Simulation summary

Formula; Space group; Theory; Shear modulus G [GPa]; Young's modulus E [GPa]; Poisson's ratio; Crystal density [g/cc]; Bulk modulus B [GPa]; Universal anisotropy index A^U; expt.
FeTiAsO6; P-31c; r2SCAN+U; 102; 261; 0.28; 5.05; 196; 0.11; -
RbCd4AsP2; R-3m; r2SCAN+rVV10; 24.6; 62.6; 0.27; 5.47; 44.0; 0.34; -
tetragonal GaMgAg₂Te₄; #82; r2SCAN+rVV10; 8.0; 22.6; 0.42; 5.47; 45.5; 1.2; -
tetragonal zircon BiVO4; I41/amd; r²SCAN; 37.9; 103; 0.36; 6.26; 121; 3.9; "density = 6.25 g/cm³ (dreyerite, X-ray); BiVO4 (C2/c): bulk modulus = 150 GPa"
orthorhombic CuY₂Se; #63; r²SCAN; 35.9; 93.3; 0.30; 5.78; 77.2; 1.2; -
monoclinic Pd₅As; #12; r²SCAN; 45.7; 125; 0.37; 11.1; 165; 0.56; Pd5As (monoclinic): density = 11.33 g/cm³ (single crystal, measured density)
monoclinic Zr₇P₄; #12; r²SCAN; 69.7; 180; 0.29; 6.16; 144; 0.64; -
tetragonal NiVSrAs₂; #119; r²SCAN; 32.2; 83.8; 0.30; 5.83; 69.1; 0.69; -
LiFePO4; Pnma; r2SCAN+U; 50.9; 131; 0.28; 3.60; 99.0; 0.21; density = 3.6 g/cm³ (triphylite), bulk modulus = 106 GPa (olivine, powder, equation of state)
orthorhombic InAu₃La; #63; r²SCAN; 12.0; 34.4; 0.43; 12.1; 74.6; 5.7; -
Bi6TiO8(PO4)2; C2; r²SCAN; 38.4; 95.1; 0.24; 7.79; 58.3; 0.54; -
tetragonal Mg₂ScLa₃; #123; r²SCAN; 18.7; 47.5; 0.27; 4.48; 34.5; 2.9; -